First-principles data

LuMoO4 (I41/a) by DFT (r2SCAN) -> density 7.79 g/cm³, energy above competing phases 28 meV/atom, cohesive energy 6.43 eV/atom
Ca4Al2Si2O11 (R-3c, #167) by DFT (r2SCAN) -> shear modulus 90 GPa, Young's modulus 227 GPa
Cd(H2PO2)2 (C2/c, #15) by r²SCAN+D4 -> lowest optical vibration at Γ 56 cm⁻¹, highest vibration at Γ, with the longitudinal shift 2452 cm⁻¹, static permittivity across the layers 4.08
wolframite-type NiWO4 by hybrid DFT (HSE06) -> formation energy -1.96 eV/atom [experiment: formation enthalpy = -270.9 kcal/mol (298 K)]
CaEuTbNbO6 (P-1, #2) by Boltzmann equation in r²SCAN (remark: without scattering by spins) -> ratio of the best direction's lattice thermal conductivity to the worst's at 300 K by the Boltzmann equation in r2SCAN 1.13, lattice thermal conductivity in its worst direction at 300 K by the Boltzmann equation in r2SCAN 2.08 W/(m K), mean lattice thermal conductivity at 300 K by the Boltzmann equation in r2SCAN 2.19 W/(m K)
gray As by r²SCAN+D4 -> calculated band gap 0.00 eV [experiment: As (Cmce): band gap = 0.29 eV (quoted from a scanning tunnelling study)]
HfS (Fm-3m, #225) by DFT (r2SCAN) -> density 10.25 g/cm³, energy above competing phases 445 meV/atom, cohesive energy 5.90 eV/atom, states at Fermi level 0.58 per eV per atom
Hf3AlC2 MAX phase by DFT (r2SCAN) -> shear modulus 131 GPa, Young's modulus 311 GPa
BaTiOF4 (Pbcm, #57) by an independent-particle absorption spectrum (r²SCAN, shifted to HSE06's gap) -> calculated height of the onset of absorption above the band gap 0.00 eV, birefringence at 589 nm 0.127, refractive index at 589 nm 1.76
Sn4SbTe3 (R-3m, #166) by DFT (r2SCAN) -> width of the hyperbolic range of photon energy 0.00 eV, chroma C* 4, lightness L* 89, redness a* 3, yellowness b* -2, least plasma energy over polarisations 4.00 eV
Ba7Sn3O2 (Cmmm, #65) by DFT (r2SCAN) -> formation energy -1.41 eV/atom
GeAsN3 (P2_1, #4) by hybrid DFT (HSE06) -> lattice thermal conductivity in its best direction at 300 K by the Boltzmann equation in HSE06 50.38 W/(m K)
Ba(BF4)F(010) slab (Pmn2_1, #31) by DFT (r2SCAN) -> ionization potential 10.54 eV
Th3N4 (R-3m) by r²SCAN+rVV10 -> largest acousto-optic figure of merit for longitudinal sound 11.21 10⁻¹⁵ s³/kg, largest Brillouin figure n⁷p²/ρv 175 10⁻⁹ m² s/kg, change of the mean refractive index with pressure 3.85 10⁻³ per GPa, largest stress-optic coefficient 11.34 per TPa
La5CO4 (Immm, #71) by DFT (r2SCAN) -> magnetic moment 0.00 μB/atom
MgHf3N4 (Pm-3m) by DFT (r2SCAN) -> root-mean-square Fermi velocity 11.70 10⁵ m/s, plasma frequency along a 6.71 eV, plasma frequency along b 6.71 eV, plasma frequency along c 6.71 eV
ScNiSi (Pnma, #62) by r²SCAN, for the best-conducting or the mean polarisation (remark: above a zero of ε1 at 1.21 eV that is too damped to count) -> energy of the lowest plasmon for the best-conducting or the mean polarisation 16.91 eV
InRhF6 (R-3, #148) by r²SCAN+U -> density 5.27 g/cm³, energy above competing phases 19 meV/atom
Nd6MgS8 (Fm-3m, #225) by r²SCAN+rVV10 (remark: 4f moments left out) -> magnetic moment 0.00 μB/atom
calcite-type MgCO3 by DFT (r2SCAN) -> formation energy -2.21 eV/atom [experiment: formation enthalpy = -268 kcal/mol, or -2.32 eV/atom (298 K)]
LiSb4Te7 (P-3m1, #164) by optB86b-vdW -> density 6.23 g/cm³, energy above competing phases 17 meV/atom, states at Fermi level 0.36 per eV per atom
Sc3MgN (Pm-3m, #221) by DFT (r2SCAN) -> formation energy -0.90 eV/atom
Fe3P (Fm-3m) by r²SCAN, with independent particles -> film's extinction coefficient k at 365 nm 2.79, film's refractive index n at 365 nm 2.60
Sr6SnO8 (Fm-3m) by DFT (r2SCAN) -> lattice thermal conductivity in its best direction at 300 K by the Boltzmann equation in r2SCAN 5.39 W/(m K)